DFT results

Zn2Hg2OF6 in Fd-3m, no. 227 by r²SCAN => V/N 12.9 Å³ per atom; vs experiment: volume = 12.54 Å³/atom (diffraction)
NiRbI3 in P6_3/mmc, no. 194 by r2SCAN+rVV10 => V/N 34.5 Å³ per atom